## YAu3Si2 in P6/mmm
PBEsol results
V/N: 18.5 Å3/atom

## AgCl6NiRh in P-31m, trigonal
rev-vdW-DF2 results
V/N: 21.4 Å3/atom

## C5CrMo2Zr2 in R3m, rhombohedral, -1% [0001] uniaxial strain
r2SCAN results
V/N: 11.0 Å3/atom

## Br6MgSn in R-3, rhombohedral
HSE06 results
V/N: 29.2 Å3/atom

## rock-salt ZnS in Fm-3m
PBEsol results
V/N: 15.8 Å3/atom
lab value: ZnS (P63mc): volume = 19.81 Å³/atom (diffraction)

## potassium metathiosilicate in C2/m, monoclinic
PBEsol results
V/N: 26.7 Å3/atom

## IrMn3 in P63/mmc, hexagonal
LDA results
V/N: 11.0 Å3/atom

## FeLaSi in P4/nmm, tetragonal, biaxially strained by +3% in the (100) plane
HSE06 results
V/N: 21.4 Å3/atom

## In3Ru in P42/mnm, tetragonal, +1% [100] uniaxial strain
r2SCAN results
V/N: 22.6 Å3/atom

## C10H6O6 in C2/c, monoclinic, under an applied pressure of 3 GPa
rVV10 results
V/N: 8.7 Å3/atom
lab value: C10H6O6 (C2/c) at ambient pressure: volume = 10.47 Å³/atom (296 K, diffraction)

## Cd2O6WZn in P21/c, monoclinic
PBEsol results
V/N: 11.5 Å3/atom

## HfIn5Ir in P4/mmm, tetragonal
MS-B86bl results
V/N: 21.7 Å3/atom

## Co3Pt2Pd5 in P4/mmm
optPBE-vdW results
V/N: 14.3 Å3/atom

## Ni3Ti5 in P4/mmm, tetragonal
r2SCAN results
V/N: 14.3 Å3/atom

## Hf3TiBi2As2 in P3m1
PET-OMAD-S (machine-learned potential) results
V/N: 21.3 Å3/atom

## CaGa4O7 in C2/c, monoclinic, +2.4% [100] uniaxial strain
GFN1-xTB (tight binding) results
V/N: 13.4 Å3/atom
lab value: unstrained CaGa4O7 (C2/c): volume = 13.36 Å³/atom (diffraction)